{"formula": "Na6CuAgO4", "sg": "R-3", "xc": "MACE-MPA-0 (machine-learned potential)", "remark": "doubtful: the cell and its end members may not have kept one structure", "energy of mixing from Na3CuO2 and Na3AgO2 in the R-3c structure [meV/atom]": 2.246}
{"formula": "cubic zirconia", "sg": "No. 225", "xc": "DFT-PBE", "volume [Å³/atom]": 11.1, "measured": "volume 11.34 Å³/atom (diffraction)"}
{"formula": "6H-ZnS", "sg": "P63mc", "case": "(10-10) surface, 7.8 Å film", "xc": "DFT (LDA)", "electron affinity [eV]": 4.28, "measured": "ZnS (cubic, F-43m): electron affinity 3.9 eV (298 K)"}
{"formula": "Li5PCl2", "sg": "No. 10", "xc": "DFT-PBE", "density [g/cm³]": 1.537, "mean distance to the nearest neighbour [Å]": 2.448, "lattice constant a [Å]": 7.136, "lattice constant b [Å]": 4.128, "lattice constant c [Å]": 10.02, "β of the conventional cell [°]": 91.29}
{"formula": "GST124 (GeSb2Te4)", "case": "freestanding sheet", "xc": "HSE06@PBE", "computed widest gap near the Fermi level [eV]": 0.640, "computed gap between filled and empty levels [eV]": 0.640}
{"formula": "Si3Ge2C3(110) surface", "sg": "No. 42", "case": "7.1 Å thick film", "xc": "DFT-PBE", "computed band gap [eV]": 0.00}
{"formula": "Al3Ga2P4As", "sg": "No. 8", "xc": "DFT-PBEsol", "lattice constant a [Å]": 12.89, "lattice constant b [Å]": 3.888, "lattice constant c [Å]": 9.526, "density [g/cm³]": 3.349, "mean distance to the nearest neighbour [Å]": 2.371, "β of the conventional cell [°]": 119.5}
{"formula": "zinc-blende indium arsenide", "xc": "r²SCAN+D4", "highest zone-centre vibration of the computed cell [cm⁻¹]": 214.5}
{"formula": "aluminum (Al)", "sg": "No. 139", "case": "Ag_Al defect, 1 out of 36", "xc": "DFT-PBE", "substitution energy [eV]": 0.11}
{"formula": "karrooite (MgTi2O5)", "sg": "Cmcm", "case": "(001) surface, 10.1 Å film", "xc": "DFT-PBE", "computed band gap [eV]": 2.25, "measured": "bulk MgTi2O5 (Cmcm): band gap 3.6 eV (298 K)"}
{"formula": "β-gallium(III) selenide(010) surface", "sg": "No. 9", "case": "17.5 Å thick film", "xc": "optB86b-vdW", "ionization energy [eV]": 5.47}
{"formula": "PbTi3", "case": "(0001)-oriented film, thickness: approx. 10 Å", "xc": "DFT-PBEsol", "remark": "doubtful: the cells may be in different spin or electronic states, so their differences needn't come from the stated change", "work function [eV]": 4.30}
{"formula": "Zr2Hf4C3N3", "sg": "No. 8", "case": "Va_Hf^{0} defect (next to 3 C and 3 N), relative to the pure elements, supercell of 24 atoms", "xc": "DFT (r2SCAN)", "formation energy [eV]": 5.47}
{"formula": "WRuO4", "sg": "P-421m", "case": "neutral O vacancy (next to 2 Ru and 1 W), 24-atom cell, from the pure elements", "xc": "vdW-DF2", "remark": "doubtful: it includes the strain energy of another functional's geometry", "formation energy [eV]": 3.32}
{"formula": "Hf4C3N", "sg": "No. 221", "xc": "DFT-PBEsol", "density of states within about 0.4 eV of the Fermi level [states/eV per atom]": 0.194}
{"formula": "fergusonite lutetium tantalate(010) surface", "sg": "No. 15", "case": "5.4 Å thick film", "xc": "DFT-PBE", "ionization energy [eV]": 7.16}